Calculated properties

Hf2TiO6 [Pbca] / DFT-r2SCAN / incompressibility 202 GPa
trigonal barium borophosphate [P3₁21, trigonal] / DFT-r2SCAN / incompressibility 89 GPa
Bi3In3O2F14 [Pc] / r2SCAN+rVV10 / incompressibility 83 GPa
orthorhombic Ba₂Sc₄Os₂SnGe [Pmma, orthorhombic] / DFT-r2SCAN / incompressibility 51 GPa
cubic Hf₄Rh₃Pt₉ [Pm3̄m, cubic] / DFT-r2SCAN / incompressibility 249 GPa
tetragonal Sc₁₄ThN₁₅ [I4/m, tetragonal] / DFT-r2SCAN / incompressibility 205 GPa
hexagonal Hf₂GaC [P6₃/mmc, hexagonal] / DFT-PBEsol / incompressibility 150 GPa
Co2Ni5In [I4/mmm] / DFT-r2SCAN / incompressibility 188 GPa
orthorhombic TaTcC₂ [Imm2, orthorhombic] / DFT-r2SCAN / incompressibility 345 GPa
InTe [P63/mmc] / r2SCAN+rVV10 / incompressibility 23 GPa [measured: InTe (I4/mcm): bulk modulus 28.7 GPa (high-pressure diffraction)]
trigonal Ba₂Sr₃CaMg₂Si₄O₁₆ [P3m1, trigonal] / r2SCAN+rVV10 / incompressibility 115 GPa
tetragonal CsLi₂Ba₂Pt₂ [I4/mmm, tetragonal] / r2SCAN+rVV10 / incompressibility 12 GPa
monoclinic Ca₁₃Al₁₄ [C2/m, monoclinic] / DFT-r2SCAN / incompressibility 43 GPa
orthorhombic Sr₈O₇(O₂) [Pmma, orthorhombic] / DFT-r2SCAN / incompressibility 79 GPa
cubic PaCo₂Al [Fm3̄m, cubic] / DFT-r2SCAN / incompressibility 144 GPa
tetragonal MnGaSbO₆ [P4₂nm, tetragonal] / r2SCAN+U / incompressibility 225 GPa